Calculated properties

* Ag2ZnSiS2Te2 (Fmm2): r²SCAN maximum phonon frequency at Γ (simulation cell) 430.6 cm-1
* Pd4S (P-421c), +3.6% uniaxial strain along [100]: GGA-PBEsol D(E) averaged from about 0.2 eV below to about 0.2 eV above E_F 0.537 states/eV per atom, energy relative to the unstrained structure 8.918 meV/atom, longitudinal stress in uniaxial tension (+) or compression (−) 5.387 GPa
* In3BAs3Sb (Pm): WC (remark: doubtful: it includes the strain energy of another functional's geometry) formation energy from the elements 0.13 eV atom⁻¹
* Y2GeSi2 (Immm): PET-MAD-S 1.6 (machine-learned potential) (remark: without LO-TO splitting) highest-frequency Γ mode without LO–TO splitting 374 cm-1
* MgZnRh2N2 (P4/mmm): RPA@r2SCAN (remark: doubtful: it includes the strain energy of another functional's geometry) formation energy from the elements 0.01 eV atom⁻¹
* W₂Rh (Fd-3m, #227): r²SCAN incompressibility 262 GPa
* xenotime-type GdAsO₄, +2.25% [110]/[001] shear strain: r²SCAN magnetization M 1.17 μB/atom
* Zr₂NbVW₂ (C2/m, #12): HSE computed E_g 0.00 eV
* Ca2Mg4Te5S (C2/m): GGA-PBEsol (remark: doubtful) average electron effective mass 0.33 m_e
* Mg3ZnO4 (P3m1), -1% uniaxial strain along [0001]: rigid-ion Morse (force field) mean atomic volume 11.9 Å^3/atom
* Ga₃AlBi₃N (Pmm2, #25): GGA-PBEsol mean atomic volume 23.3 Å^3/atom
* MgHfSiO5 (C2/c): HSE computed E_g 6.09 eV
* ZrSiC2 (P3m1), +1.2% biaxial strain in the (0001) plane: GW (G0W0@r2SCAN) computed E_g 1.41 eV
* Mg3NSb (Pm-3m), at 10 GPa: TM mean atomic volume 14.7 Å^3/atom
* AgTl₂AlF₆ (Fm-3m, #225): HSE06+BSE binding energy E_bind of the lowest momentum-direct exciton 1.921 eV, index of refraction n at a wavelength of 589 nm accounting for electron-hole attraction 1.866
* CaNbO3 (R3c): PBEsol+DMFT maximum long-time d-shell magnetic moment in the paramagnetic phase 0.232 μ_B, maximum short-time (τ = 0) d-shell moment 1.498 μ_B, quasiparticle mass enhancement 1.290
* TiMnRhSn (F-43m, #216): mBEEF average electron effective mass 1.84 m_e
* ZnTl₂SnAs₄ (I-42m, #121), fixed ZnIn₂SnAs₄ cell: r2SCAN50 computed direct band gap 1.636 eV
* ReSi (P2₁3, #198): LAK D(E) averaged from about 0.2 eV below to about 0.2 eV above E_F 0.610 states/eV per atom
* PdIn₂ (I4/mcm, #140): SevenNet-l3i5 (machine-learned potential) incompressibility 66 GPa
* RbVOCl₄ (C2, #5): r²SCAN (remark: doubtful) average electron effective mass 3.36 m_e
* NbO (Pm-3m, #221), (110) plane strained biaxially by +2%: r²SCAN (remark: without LO-TO splitting) highest-frequency Γ mode without LO–TO splitting 477 cm-1
* BaMgAl₃ (I-4m2, #119): PET-OMAD-S (machine-learned potential) (remark: without LO-TO splitting) highest-frequency Γ mode without LO–TO splitting 319 cm-1
* Ni₃S (Cmcm, #63), +4.5% biaxial strain in (001), no Poisson relaxation: r2SCAN+rVV10 computed E_g 0.00 eV
* Ba2SiS4 (Ama2): DD-RSH-CAM computed E_g 4.90 eV
* LaGeTaO6 (P-31c): r²SCAN formation energy from the elements -2.92 eV atom⁻¹
* Ta₂Ti₄CN₂ (C2, #5): GGA-PBEsol mean atomic volume 12.5 Å^3/atom
* ordered Sn₂.₅Si₀.₅C (R3m, #160): GGA-PBEsol formation energy from the elements 0.58 eV atom⁻¹
* Sr₂Rh₃Zn (R-3m, #166), fixed La₂Rh₃Zn cell: GGA-PBEsol c-axis resistivity–mean free path product 64.08 10⁻¹⁶ Ω m²
* KInO2 (P-3m1): PBEsol+D3 mean atomic volume 14.5 Å^3/atom
* isoferroplatinum (FePt₃), (001) plane strained biaxially by +1.6%: r²SCAN (remark: not the ground state) mean atomic volume 14.9 Å^3/atom; vs measured: unstrained FePt3 (Pm-3m): volume 14.42 Å³/atom (diffraction)
* Nb₂MoCo (P4/mmm, #123), +3.6% axial strain in the [001] direction: r2SCAN+rVV10 computed E_g 0.00 eV